Formula	Space group	Case	lab value	Method	Remark	Result
niobium	Fddd, orthorhombic	external pressure of 6 GPa	Nb (Im-3m) at ambient pressure: volume 17.98 Å³/atom (diffraction)	GFN1-xTB (tight binding)	-	atomic volume 18.3 Å³ per atom
ZrTi3Si2Ge2	Pm, monoclinic	-	-	PBEsol	-	calculated band gap Eg 0.00 eV
Nb2WZn	P4/mmm, tetragonal	-	-	N12	-	atomic volume 16.3 Å³ per atom
AgSc2AsSe2	I-4m2	-	-	vdW-DF-C09	-	frequency of the lowest Γ-point optical mode (negative values denote imaginary frequencies) 23.71 cm⁻¹
LiSr2AuO4	P4/mmm	-	-	SG4	-	atomic volume 13.8 Å³ per atom
Pd3TeS5	Cm, monoclinic	-	-	r²SCAN+D3(BJ)	-	average distance d_avg from Pd to the 6 nearest atoms 2.465 Å
ScGaAl2N4	Cm, monoclinic	-	-	PBEsol	-	low-frequency dielectric constant 10.6
Ag2CuAl	P4mm, tetragonal	-	-	PBEsol	-	E_f -0.09 eV atom⁻¹
Ti3ZnCu2Ga6	C2/m, monoclinic	-	-	r2SCAN	-	average distance d_avg from Zn to the 12 nearest atoms 2.746 Å; average distance d_avg from Cu to the 12 nearest atoms 2.728 Å
KNa2Au3P2	R-3m, rhombohedral	applied [1-100]–[0001] shear of +4.5%	-	r2SCAN	-	E(ε) − E(0) 2.522 meV/atom; τ_shear 0.775 GPa
Ti3Zn2Si	P4/mmm	on the lattice of Ti3Zn2Ga	-	AM05	-	near-Fermi-level density of states (DOS, window half-width ≈ 0.2 eV) 1.009 states/eV per atom
TiSSe	P-3m1, trigonal	-	-	LDA	-	near-Fermi-level density of states (DOS, window half-width ≈ 0.2 eV) 0.294 states/eV per atom
La2Ga2O2Se3S	Pmc21	-	-	PBEsol	-	low-frequency dielectric constant 22.4
ZnHg4SSe4	Imm2, orthorhombic	-	-	PET-MAD-S 1.6 (machine-learned potential)	-	shear modulus (VRH average) 16.61 GPa; polycrystalline Young's modulus (Hill) 44.93 GPa; VRH Poisson's ratio 0.353; longitudinal acoustic velocity (polycrystalline average) 3.152 km/s; polycrystalline transverse sound velocity 1.503 km/s; θD from the mean sound velocity 166.8 K
Ta2NbSi	Ama2, orthorhombic	(010) biaxial strain, ε = -1%	-	PBEsol	-	atomic volume 16.1 Å³ per atom
HfPt2S3Se3	P3m1	-	-	rVV10	-	second-order elastic constant C33 39.22 GPa; second-order elastic constant C44 19.66 GPa; VRH Poisson's ratio 0.233
Zn4Si	I-42m	-	-	PBEsol	-	near-Fermi-level density of states (DOS, window half-width ≈ 0.2 eV) 0.307 states/eV per atom; ħω_p (directional average) 7.266 eV; ωp (basal plane) 7.226 eV; c-axis unscreened plasma energy 7.344 eV; ρ0λ averaged over transport directions 10.23 10⁻¹⁶ Ω m²; ρλ figure of merit for basal-plane transport 10.51 10⁻¹⁶ Ω m²
barium aluminum tantalate	Fm-3m, cubic	-	-	MACE-MPA-0 (machine-learned potential)	without LO-TO splitting	highest optical phonon frequency at Γ 742 cm⁻¹
YRu2Ga2C	P4/mmm	-	-	HSE06	-	near-Fermi-level density of states (DOS, window half-width ≈ 0.2 eV) 0.416 states/eV per atom; shear modulus (VRH average) 103.2 GPa; polycrystalline Young's modulus (Hill) 259.0 GPa; second-order elastic constant C11 389.0 GPa; second-order elastic constant C12 133.6 GPa; second-order elastic constant C13 83.33 GPa
SnSi2	C2/m, monoclinic	-	-	r2SCAN	-	incompressibility 74 GPa
Sr2P2O2S3	C2/m	-	-	HSE06	-	calculated band gap Eg 1.52 eV
aluminum niobate	P2/c, monoclinic	(100) biaxial strain, ε = +2%	-	r2SCAN	-	atomic volume 10.2 Å³ per atom
GaAl3PAs3	R3m	-	-	DD-r²SCANH	-	calculated minimum direct energy gap 2.320 eV
HgP2	I4122, tetragonal	-	-	HSE06	-	calculated band gap Eg 0.00 eV
Ge5SSe2Te2	I4mm	-	-	rev-vdW-DF2	-	E_f -0.21 eV atom⁻¹
ZrWGe2Si2	P4mm, tetragonal	-	-	rev-vdW-DF2	-	near-Fermi-level density of states (DOS, window half-width ≈ 0.2 eV) 0.296 states/eV per atom
Zn2GeSiSb3P	P1, triclinic	-	-	r2SCAN	-	atomic volume 25.5 Å³ per atom
AgZn2Al	I-4m2	-	-	HSE06	-	frequency of the lowest Γ-point optical mode (negative values denote imaginary frequencies) 103.1 cm⁻¹
Sn3Ge3S2Se2Te2	Cm, monoclinic	-	-	HSE06	doubtful: it relaxed to a cell whose proportions differ from the given one's by over 8%	calculated band gap Eg 0.81 eV
Zr2WMo3	R-3m	-	-	r2SCAN	-	ρab (phonon-limited, 300 K) 12.40 uOhm cm; c-axis ρe-ph at 300 K 13.08 uOhm cm; λe-ph 0.269; electron mean free path at 300 K 11.01 nm
MgPbSe2	Pmn21, orthorhombic	-	-	PBEsol	-	E_f -0.76 eV atom⁻¹
YSeO3F	P21/m, monoclinic	-0.75% uniaxial strain parallel to [100]	-	G0W0+BSE	-	ground-state direct-exciton binding energy 1.592 eV; excitation energy of the lowest-lying bright excitonic state 5.167 eV; refractive index at 589 nm including excitonic effects 1.757